Calculated properties

Compound, Symmetry, Case, measured, Method, Result
TiPt3SSe7, Pm, "Ti_Se⁰ center (site 7 of 7), 24-atom supercell, referenced to the pure elements", -, PBE+D3(BJ), formation enthalpy 0.88 eV
GaAl2PAs2(010) surface, Imm2, 12.0 Å thick film, -, PBE+D3(BJ), calculated direct band gap 1.715 eV
ordered In0.5Ga0.5S(100) surface, Pmn21, 5.7 Å thick film, -, WC, calculated energy band gap 0.86 eV
HfNbVTiO8, Pmmm, -, -, PBEsol, net spin moment 0.14 μB per atom
Hf8BN3O4, R-3m, -, -, PBEsol, enthalpy of formation -2.09 eV per atom
C49 HfSi2, -, "H_i⁰ center, calculated in a cell of 30 atoms", -, PBE, density of states within about 0.4 eV of the Fermi energy 0.272 states/eV per atom
InGa4AlN6, Cm, "neutral Ga vacancy (site 4 of 4), 36-atom cell", -, revPBE+D3(BJ), net magnetic moment of the simulation cell (spin only) 2.959 Bohr magnetons; largest single-site spin moment (m_max) 0.759 Bohr magnetons
Na2HCl, R-3m, -, -, PBEsol, calculated direct band gap 3.997 eV
ZrTaN2, P-6m2, "V_Ta⁰ center, calculated in a cell of 36 atoms", -, PBEsol, density of states within about 0.4 eV of the Fermi energy 0.352 states/eV per atom
ordered LiAl0.5In0.5W2O8, C2, -, -, PET-OMat-S (machine-learned potential), K0 121 GPa
hexagonal GaP, -, -, "GaP (wurtzite, P63mc): band gap = 2.13 eV (nanostructure, 4 K)", optB88-vdW, calculated largest eigenvalue gap in the neighborhood of the Fermi level 1.396 eV; calculated E_gap (HOMO-LUMO) 1.396 eV
ordered MoS1.5Se0.5, -, isolated sheet, -, LDA, ionisation energy 6.02 eV